formula & symmetry & case & observed & method & volume [Å^3/atom] \\
\hline
SnC & P6$_3$mc & - & - & DFT (r2SCAN) & 16 \\
spinel CoCr$_2$O$_4$ & Fd$\bar{3}$m & - & volume 10.34 Å³/atom (diffraction) & DFT (PBEsol) & 10 \\
Cr2PAs & Pmn21 & +2% uniaxial strain along [010] & - & DFT (PBE) & 13 \\
SiC & P6$_3$/mmc & - & SiC (R3m): volume 10.36 Å³/atom (diffraction) & PET-OMAD-S (machine-learned potential) & 8 \\
alpha-Fe & - & - & volume 11.76 Å³/atom (298 K, diffraction) & MEAM (force field) & 12 \\
Ni$_2$Cu$_3$Al$_3$ & P4mm & - & - & DFT (PBEsol) & 12 \\
NaBaIn3P4 & P-43m & - & - & DFT (PBE) & 30 \\
SnPbGe$_2$ & P$\bar{4}$m2 & uniaxial strain ∥ [001]: -3% & - & DFT (PBEsol) & 30 \\
AuI & P4$_2$/ncm & - & volume 32.48 Å³/atom (diffraction) & PBE+D3 & 32 \\
Pb$_2$AlNbO$_6$ & Pmm2 & - & - & MACE-MPA-0 (machine-learned potential) & 13 \\
In$_2$GaAlAs$_4$ & P$\bar{4}$m2 & - & - & DFT (PBE) & 26 \\
GeTe & F$\bar{4}$3m & - & GeTe (Fm-3m): volume 26.81 Å³/atom (diffraction) & rVV10 & 39 \\
Fe$_5$Si$_3$ & P6$_3$/mcm & -3.6% (0001) biaxial strain & unstrained Fe5Si3 (P63/mcm): volume 11.58 Å³/atom (diffraction) & DFT (PBEsol) & 10 \\
MgTiO$_3$ & Imma & - & MgTiO3 (R-3): volume 10.25 Å³/atom (diffraction) & CHGNet 0.3.0 (machine-learned potential) & 10 \\
Ga$_4$TeSe$_2$S & P3m1 & - & - & SevenNet-l3i5+D3(BJ) (machine-learned potential) & 25 \\
TaCo$_4$Al & P$\bar{3}$m1 & ferromagnetic & - & DFT (PBEsol) & 12 \\